Computed values

With HISS, we obtain for Nb2As in I4/mmm, tetragonal (remark: without LO-TO splitting) a highest zone-center phonon frequency of 324 cm-1.
Calculations on Pd2Au2Zn in I4/mmm, tetragonal with GGA-PBEsol (remark: without LO-TO splitting) yield a highest zone-center phonon frequency of 222 cm-1.
With WC, we obtain for Ba3Mg2Cu2Bi4 in P-3m1, trigonal a volume of 31.1 Å³/atom.
With rVV10, we obtain for Hf3SSe4Te in P3m1 (-0.5% uniaxial strain along [11-20]) a lowest optical phonon at the zone centre (negative if imaginary) of 17.84 cm⁻¹.
Calculations on Pb2Sn2SeSTe2 in Pm, monoclinic with r2SCAN+rVV10+SOC yield a volume of 29.7 Å³/atom.
With PBEsol+DMFT, we obtain for Mg2ZnCu2O5 in Imm2, orthorhombic (at the lattice parameters of Mg2ZnCd2O5) a largest lasting moment of a d shell in the paramagnet of 0.959 μB and a largest instantaneous moment of a d shell of 0.982 μB.
Calculations on TmBi2O4Br in P4/mmm, tetragonal (-1.5% isotropic strain within the (001) plane) with HSE yield a density of states within about 0.2 eV of the Fermi level of 0.362 states/eV per atom, a spin polarisation near the Fermi level of -100 % and a largest spin moment on one atom of 1.944 μB.
In experiments on Ge0.875Sn0.125 (alloy, Fd-3m), the thermal conductivity is 5.2 W/(m K) (film, 700 nm, 295 K, Raman thermometry). Calculations on SnGe7 in I-42m, tetragonal with r²SCAN yield a lowest optical phonon at the zone centre (negative if imaginary) of 73.25 cm⁻¹, a mean lattice thermal conductivity at 300 K of 29.80 W/(m K), a lattice thermal conductivity across the c axis at 300 K of 30.21 W/(m K), a lattice thermal conductivity along the c axis at 300 K of 28.97 W/(m K) and a mean lattice thermal conductivity at 300 K with a single isotope of each element of 32.63 W/(m K).
Calculations on Al3GaS4Te2 in Cm, monoclinic with r²SCAN yield a volume of 25.9 Å³/atom.
With AM05, we obtain for Sc2Mn3Ir in R-3m, rhombohedral (remark: doubtful) a net magnetic moment of 0.16 μB/atom.
Calculations on SiGe5N8 in Cc, monoclinic with PET-MAD-S 1.6 (machine-learned potential) yield a formation energy of -0.38 eV/atom.
With MS-B86bl, we obtain for TiZrWN3 in P-6 a calculated band gap of 0.00 eV.
With WC, we obtain for SnGeO3 in R3m, rhombohedral a density of states within about 0.4 eV of the Fermi level of 0.195 states/eV per atom.
With HSE, we obtain for RbCdYF6 in P312, trigonal a calculated smallest direct gap of 7.249 eV.
With r2SCAN+D3(BJ), we obtain for NbPt2S2Se4 in P3m1, trigonal a formation energy of -0.64 eV/atom.
With vdW-DF-C09, we obtain for Ti3S3Se2Te in R3, rhombohedral (under an applied pressure of 0.5 GPa) a volume of 20.6 Å³/atom.